Calculated properties

## CuAlSiSe4 in I-4
derived from a search for surface states (r2SCAN) results
share of the crystal's semilocal gap that the face keeps: 100 %

## MgPd6Pb in P4/mmm
r2SCAN results
formation energy: -0.38 eV per atom

## Y2C2S in C2/c
r2SCAN results
shear modulus: 59 GPa
Young's modulus: 147 GPa

## Gd3AlO6 in Cmc2_1, no. 36
r2SCAN+rVV10 results
density: 7.31 g/cm³
energy above competing phases: 20 meV/atom
cohesive energy: 7.07 eV/atom

## C11b WSi2
r2SCAN results
formation energy: -0.30 eV per atom
measured: formation enthalpy = -94.1 kJ/mol (298 K)

## SnWO4 in Pnna, no. 52, Sb_i defect
r2SCAN, against HSE06's band edges results
defect's deepest level, from the nearer band edge: 0.79 eV

## alpha-Hg in R-3m, (01-15) surface
r2SCAN+rVV10 results
work function: 4.29 eV
measured: Hg (solid, R-3m): work function = 4.49 eV (83 to 234 K, photoelectric threshold)

## Ca3Pt3Ga in Cmcm, no. 63
revTPSS results
formation energy: -0.80 eV per atom

## Y3BiO6 in R-3, no. 148
r2SCAN results
net magnetic moment: 0.00 μB per atom

## α-Tl (11-23)
r2SCAN+rVV10 results
work function: 3.69 eV
measured: Tl (hcp, P63/mmc): work function = 3.7 eV

## Ga2GeS in I-42d, no. 122
r2SCAN+rVV10 results
density: 4.65 g/cm³
energy above competing phases: 15 meV/atom
cohesive energy: 3.67 eV/atom

## ZrNb2Al4 in I4/mmm, (001) surface
r2SCAN results
work function: 3.54 eV

## SiB6 in R-3m, no. 166
r2SCAN results
largest atomic moment: 0.09 μB
magnetisation: 0.10 T
size of the spin polarisation at Fermi level: 18 %

## sarcopside-type Ni3(PO4)2 in P2_1/c, no. 14
r2SCAN+U+rVV10 results
remark: the magnetic order is undecided
largest atomic moment: 1.72 μB
magnetisation: 0.17 T
lead of parallel spins over the best other order: -5 meV per magnetic atom

## Hf2GaC (0001) in P6_3/mmc, no. 194
r2SCAN results
surface energy: 2.21 J/m²

## cattierite (CoS2)
r2SCAN results
formation energy: -0.46 eV per atom
measured: formation enthalpy = -153.1 kJ/mol, or -0.5289 eV/atom (298 K)

## HgAlSbTe in R3m, no. 160
r2SCAN+rVV10 results
volume: 31.6 Å³ per atom

## pyrochlore Ca2Ir2O7
r2SCAN+rVV10 results
bulk modulus: 180 GPa

## ZnGa4As4S in R3m, no. 160
r2SCAN results
volume: 22.2 Å³ per atom

## Ruddlesden–Popper Sr3Ti2O7
r2SCAN results
shear modulus: 93 GPa
Young's modulus: 232 GPa

## V4Zn5 in I4/mmm
r2SCAN+rVV10 results
shear modulus: 60 GPa
Young's modulus: 153 GPa

## Ti3VMo (31-1) in C2/m, no. 12
r2SCAN results
work function: 3.63 eV

## LaIn2Bi in P4/mmm, no. 123
r2SCAN+rVV10 results
volume: 28.1 Å³ per atom

## HfZr2Sb (110) in I-4, no. 82
RPA, on RPBE's structures results
adsorption energy of CO in the RPA: -2.41 eV

## LaMg2 in P6_3/mmc, no. 194
r2SCAN results
net magnetic moment: 0.00 μB per atom

## Hf3SiC2 in P63/mmc, (10-10) surface
r2SCAN results
work function: 3.36 eV

## Lu2RhTl in P4/mmm, no. 123
r2SCAN+rVV10 results
volume: 21.6 Å³ per atom

## Nb9VO25 in I-4, no. 82, Bi_V defect
r2SCAN, against HSE06's band edges results
defect's donor level, below the conduction-band bottom: 2.20 eV
defect's acceptor level, above the valence-band top: 2.27 eV
defect's deepest level, from the nearer band edge: 1.31 eV

## Al16CrSn7O32 in Cm, no. 8
r2SCAN results
remark: the magnetic order is undecided
largest atomic moment: 3.11 μB
magnetisation: 0.06 T
lead of parallel spins over the best other order: 0.0 meV per magnetic atom

## Ag2HgSe2 in P2_1/c, no. 14
r2SCAN+rVV10 results
shear modulus: 13 GPa
Young's modulus: 37 GPa

## V2Sb in I4/mmm, no. 139
r2SCAN results
formation energy: -0.28 eV per atom

## MgZr2N in R-3m, no. 166, ion: Mg, by: vacancy, directions: 1
a learned potential (on structures that it relaxed and DFT didn't) results
migration barrier for Mg by vacancies along the easiest path, by a learned potential: 0.74 eV